YFe2 (Fd-3m): theory against experiment

### Lattice constant a
| source | value | notes |
|---|---|---|
| DFT-PBEsol | 7.119 Å | calculated |
| measured | 7.357 Å | C15 cubic Laves phase, 300 K, powder XRD |
| measured | 7.356 Å | MgCu2 type |
| measured | 7.363 Å | - |
| measured | 7.355 Å | MgCu2 type |

### Net moment
| source | value | notes |
|---|---|---|
| DFT-PBE | 0.981 μB/atom | calculated |
| r2SCAN+SOC | 1.211 μB/atom | calculated |
| DFT-r2SCAN | 1.238 μB/atom | calculated |
| vdW-DF2 | 1.218 μB/atom | calculated |
| HISS | 1.201 μB/atom | calculated |
| RPBE | 0.984 μB/atom | calculated |
| MS-B86bl | 1.257 μB/atom | calculated |
| DFT-PBEsol | 0.961 μB/atom | calculated |
| PBEsol+SOC | 0.961 μB/atom | calculated |
| measured | 0.967 μB | saturation moment per atom, 0 K |
| measured | 0.9333 μB | saturation moment per atom |